Simulation summary

1. In9AlGa2Se12 (indium aluminum gallium selenide) in P31m, No. 157: r2SCAN+D3(BJ) (remark: doubtful: it includes the strain energy of another functional's geometry) formation energy per atom -0.66 eV per atom
2. ZrSn2S3Se3 in Cm, sheet, 1 layer: DFT-LDA (remark: doubtful: it includes the strain energy of another functional's geometry) formation energy per atom -0.69 eV per atom
3. ordered PtS0.5Se1.5 in P2/m, No. 10: rev-vdW-DF2 (remark: doubtful: it includes the strain energy of another functional's geometry) formation energy per atom -0.39 eV per atom
4. ordered W0.5Mo0.5Se2 in Pmma, No. 51: DFT-LDA (remark: doubtful: it includes the strain energy of another functional's geometry) formation energy per atom -0.61 eV per atom
5. TaIrSi (tantalum iridium silicide) in Pnma, No. 62: GGA-PBEsol formation energy per atom -0.86 eV per atom
6. Mo3GeSi5 in Cm, No. 8: GGA-PBEsol formation energy per atom -0.53 eV per atom
7. Sn4MgCd3O8, sheet: WC (remark: doubtful: it includes the strain energy of another functional's geometry) formation energy per atom -1.13 eV per atom
8. ZnSiBi2 in R3m, No. 160: r2SCAN+SOC (remark: doubtful: it includes the strain energy of another functional's geometry) formation energy per atom 0.28 eV per atom
9. Bi2MnSe2Te2 in R-3m, No. 166: PBE+D3(BJ) formation energy per atom -0.28 eV per atom
10. orthorhombic CuSe2: GGA-PBEsol formation energy per atom -0.11 eV per atom [experimental value: formation enthalpy -43.1 kJ/mol, or -0.149 eV per atom (at 298 K, by calorimetry)]
11. dolomite-type BaB2TiO6 in R-3, No. 148: GGA-PBEsol (remark: doubtful: it includes the strain energy of another functional's geometry) formation energy per atom -2.86 eV per atom
12. intermetallic AgCuIn4 in I422, No. 97: GGA-PBE formation energy per atom -0.01 eV per atom
13. PdSi (palladium silicide) in P4/nmm, No. 129: GGA-PBE formation energy per atom -0.49 eV per atom [experimental value: PdSi (Pnma): formation enthalpy -57.8 kJ/mol]
14. Mg3Sb2 in Pn-3m: GGA-PBEsol formation energy per atom -0.24 eV per atom [experimental value: Mg3Sb2 (P-3m1): formation enthalpy -68 kcal/mol]
15. Ta9Co2S6 in P-62m: SevenNet-l3i5 (machine-learned potential) formation energy per atom -0.76 eV per atom
16. SnHfS2Se2 in Pm, No. 6, two-dimensional (2D) nanosheet, 1L nanosheet: DFT-LDA (remark: doubtful: it includes the strain energy of another functional's geometry) formation energy per atom -0.85 eV per atom
17. PtSeTe in P3m1: GGA-PBE formation energy per atom -0.38 eV per atom
18. CrB-type NiB: GGA-PBE formation energy per atom -0.23 eV per atom [experimental value: formation enthalpy -46 kJ/mol (quoted from thermochemical reference data)]
19. Mn3CuAs2 (manganese copper arsenide) in P4mm, No. 99: GGA-PBEsol formation energy per atom -0.14 eV per atom
20. Pb3SnGe2P6 in P31m: r2SCAN+D3(BJ) formation energy per atom 0.06 eV per atom
21. Mg2PCl in P-6m2, No. 187: DFT-LDA (remark: doubtful: it includes the strain energy of another functional's geometry) formation energy per atom -1.03 eV per atom
22. MnP-type VS: GGA-PBEsol (remark: doubtful: it includes the strain energy of another functional's geometry) formation energy per atom -1.11 eV per atom [experimental value: VS (phase not stated): formation enthalpy -188 kJ/mol (298 K)]
23. ilmenite TiCdO3 in R-3, No. 148: SevenNet-0 (machine-learned potential) formation energy per atom -2.31 eV per atom [experimental value: formation enthalpy -1231 kJ/mol, or -2.551 eV/atom (298 K, Barin's thermochemical tables)]
24. MgGeTiSnO6 in R3: GGA-PBE formation energy per atom -2.10 eV per atom